Computed values

According to DFT (PBEsol), NiPd2 (space group Immm, No. 71) has a volume of 13 Å³ per atom.

According to DFT (PBEsol), GaNb4C2P (space group P-6m2, No. 187) has a volume of 14 Å³ per atom.

At the r2SCAN+rVV10 level, Co2LaAsN (space group Cmcm, No. 63) shows a volume of 14 Å³ per atom.

At the DFT (PBEsol) level, Cu2HfTe3 (space group C2/m) shows a volume of 24 Å³ per atom. In the lab, it shows a volume of 24.42 Å³/atom (diffraction).

At the DFT (PBEsol) level, Zn2Mg (space group C2/c, No. 15) shows a volume of 16 Å³ per atom. In experiments on Zn2Mg (P63/mmc), the volume is 16.23 Å³/atom (diffraction).

At the DFT (PBEsol) level, Ag4GeSb3 (space group Pm-3m, No. 221) shows a volume of 22 Å³ per atom.

According to rev-vdW-DF2, HfS3 (space group P21/m, No. 11) has a volume of 20 Å³ per atom.

At the r2SCAN meta-GGA level, Ag2SrSi2 (space group Fmmm, No. 69) shows a volume of 20 Å³ per atom. As measured, Ag2SrSi2 (I4/mmm) has a volume of 20.11 Å³/atom (diffraction).

According to PET-OMAD-S (machine-learned potential), Ga4Al3InAs4Sb4 (space group Cm) has a volume of 27 Å³ per atom.

At the PET-MAD-S 1.6+D3(BJ) (machine-learned potential) level, La2SeF2Cl2 (space group R-3m) shows a volume of 22 Å³ per atom.

According to rigid-ion Morse (force field), Sr2GeO4 (space group I4/mmm, No. 139) has a volume of 13 Å³ per atom.

At the r2SCAN meta-GGA level, BiSc4Te3 (space group Cmmm, No. 65) shows a volume of 26 Å³ per atom.

According to DFT (PBEsol), Hf2As (space group P4/nmm, No. 129) has a volume of 19 Å³ per atom.

At the r2SCAN meta-GGA level, Ga4Ag2VZr (space group P4mm, No. 99) (remark: doubtful: the cells may be in different spin or electronic states, so their differences needn't come from the stated change) shows a volume of 17 Å³ per atom.

According to GAM, Al2Zr2Sc4SiC (space group I4/mmm, No. 139) has a volume of 20 Å³ per atom.

According to WC, Zn3LaGe (space group Fmm2, No. 42) has a volume of 19 Å³ per atom.